Calculated properties

We ran HSE06@PBE on In$_{2}$Ga$_{3}$AlP$_{6}$ (P3m1) and found that its calculated E$_{g}$ (direct) is 1.536 eV.
When cubic double perovskite barium magnesium tungstate (biaxially strained by -0.8% in the (001) plane) is calculated with GGA-PBEsol, the lowest ω$_{opt}$(Γ) (< 0 if imaginary) is 115.8 cm-1, the direction-averaged optical dielectric constant is 4.622, the direction-averaged n(0) is 2.150 and the extraordinary minus ordinary refractive index is 0.002.
We ran optB88-vdW on WCoPtNi (Pmmm) (remark: doubtful) and found that its average v$_{F}$ is 2.242 10⁵ m/s.
We ran PBE+SOC on a nanosheet of ordered Cd$_{0.5}$Zn$_{0.5}$F$_{2}$ and found that its electron affinity χ is 4.69 eV.
We ran GGA-PBE on scandium nitride (Fm$\bar{3}$m) (keeping the InN lattice) and found that its bulk modulus is 115 GPa. When ScN (Fm-3m) is measured, the bulk modulus is 221 GPa (powder, synchrotron XRD in a diamond anvil cell to 53.9 GPa).
We ran GGA-PBE on InCu$_{7}$O$_{4}$ (C2/m) (biaxially strained by +3.6% in the (001) plane, cell otherwise fixed) and found that its mean distance to the closest neighbouring atom is 1.955 angstrom, its shortest bond length from O to its first coordination sphere is 1.866 angstrom and its maximum distance from O to its first-shell neighbors is 1.930 angstrom.
When SrCu$_{2}$Ga (R$\bar{3}$m) is calculated with GGA-PBE, the DOS within ~0.2 eV of E$_{F}$ is 0.468 states/eV per atom and the average v$_{F}$ is 6.430 10⁵ m/s.
When Nb3Mo3PtAl (R3) (+2% uniaxial strain along [0001], other dimensions held) is calculated with GGA-PBE, the mean distance to the closest neighbouring atom is 2.612 angstrom, the shortest bond length from Mo to its first coordination sphere is 2.539 angstrom and the maximum distance from Mo to its first-shell neighbors is 3.176 angstrom.
We ran PET-OMat-S (machine-learned potential) on SrMnSbF (P4/nmm) (uniaxial strain ∥ [001]: +3%, transverse dimensions constant) (remark: doubtful: it relaxed to a cell whose proportions differ from the given one's by over 8%) and found that its E$_{strain}$ is 2.435 meV per atom and its σ$_{uniaxial}$ (tensile > 0) is 0.767 GPa.
We ran PET-OMat-S (machine-learned potential) on alpha-NaMnO2 (C2/m) (remark: not the ground state) and found that its bulk modulus is 88 GPa.
When Ta2S5 (Pbam) is calculated with GGA-PBEsol (remark: doubtful), the direction-averaged optical dielectric constant is 13.42 and the direction-averaged n(0) is 3.664.
When SnPb3C2Ge2 (P3m1) is calculated with PET-OMAD-S (machine-learned potential), the cell volume per atom is 22.7 A^3/atom.
When KBiHf2O6 (Amm2) (at 8 GPa) is calculated with GGA-PBE, the calculated VBM–CBM gap is 3.62 eV.
When ordered Ga$_{0.75}$Al$_{0.25}$As$_{0.25}$P$_{0.5}$Sb$_{0.25}$ (Pm) is calculated with PET-OMat-S (machine-learned potential), the cell volume per atom is 23.6 A^3/atom.
We ran GGA-PBEsol on Li$_{2}$SbNbO$_{6}$ (P4/m) (remark: doubtful) and found that its direction-averaged hole mass m$_{h}$ (harmonic mean) is 1.544 m_e.
We ran PET-OMat-S (machine-learned potential) on ordered Hf$_{0.5}$Ti$_{0.5}$O$_{2}$ (C2/m) and found that its cell volume per atom is 13.0 A^3/atom.
We ran MACE-MPA-0 (machine-learned potential) on CaTaB$_{4}$C$_{4}$ (P4/m) and found that its C$_{44}$ is 23.19 GPa.
When TaVO5 (I4mm) (at 4 GPa) is calculated with GGA-PBEsol, the relative volume change is -2.725 %.
We ran CHGNet 0.3.0 (machine-learned potential) on CdAs2 (I4122) (+3% biaxial strain in the (001) plane) and found that its E$_{strain}$ is 2.810 meV per atom and its mean in-plane normal stress in the tension-positive convention is 0.579 GPa.
We ran SevenNet-0 (machine-learned potential) on LuAg$_{2}$FeO$_{4}$ (C2/m) and found that its bulk modulus is 117 GPa.
When SbAlNP (R3m) (keeping the GaAlNP lattice) is calculated with GGA-PBE, the DOS within ~0.2 eV of E$_{F}$ is 0.398 states/eV per atom and the average v$_{F}$ is 5.182 10⁵ m/s.
We ran PBE+D3(BJ) on PtS2 (P-3m1) and found that its arithmetic mean of the Voigt and Reuss shear moduli is 48.66 GPa, its Hill-averaged Young's modulus is 115.3 GPa, its C$_{11}$ is 230.1 GPa, its C$_{12}$ is 65.62 GPa, its C$_{13}$ is 31.77 GPa and its C$_{33}$ is 38.24 GPa.
When antimony sulfide (R$\bar{3}$m) is calculated with PBE+D3(BJ), the lowest ω$_{opt}$(Γ) (< 0 if imaginary) is 56.21 cm-1.
When ordered Ta$_{0.25}$Nb$_{0.75}$Bi (Pmm2) is calculated with MS2, the cell volume per atom is 22.4 A^3/atom.
We ran Stillinger-Weber (force field) on Hg$_{6}$SeTe$_{5}$ (P3m1) (applied [1$\bar{1}$00]–[0001] shear of +2.4%) and found that its E$_{strain}$ is 0.785 meV per atom and its shearing stress is 0.320 GPa.
We ran GGA-PBEsol on silver (R$\bar{3}$m) (at a pressure of 4 GPa) and found that its DOS within ~0.2 eV of E$_{F}$ is 0.270 states/eV per atom and its average v$_{F}$ is 13.03 10⁵ m/s.
When defect chalcopyrite zinc thiogallate (I$\bar{4}$) (biaxially strained by +1% in the (001) plane) is calculated with GGA-PBEsol, the calculated E$_{g}$ (direct) is 2.230 eV.
We ran GGA-PBE on La$_{3}$RuAl$_{2}$O$_{9}$ (P4/mmm) (remark: doubtful: it includes the strain energy of another functional's geometry) and found that its heat of formation is -2.77 eV atom⁻¹.
We ran optB88-vdW on W$_{3}$TaS$_{5}$Se$_{3}$ (P3m1) and found that its DOS within ~0.4 eV of E$_{F}$ is 0.221 states/eV per atom.
We ran GGA-PBE on CrFeCuGa (P4mm) and found that its DOS within ~0.4 eV of E$_{F}$ is 0.780 states/eV per atom and its maximum site-projected spin moment is 3.130 μ_B.
When CoAg$_{2}$NiAl$_{4}$ (I4mm) is calculated with r²SCAN+rVV10, the DOS within ~0.2 eV of E$_{F}$ is 0.318 states/eV per atom.
We ran DFT-LDA on WHf$_{2}$VO$_{8}$ (Pm) (keeping the WTi$_{2}$VO$_{8}$ lattice) and found that its magnetic moment is 0.16 μ_B/atom.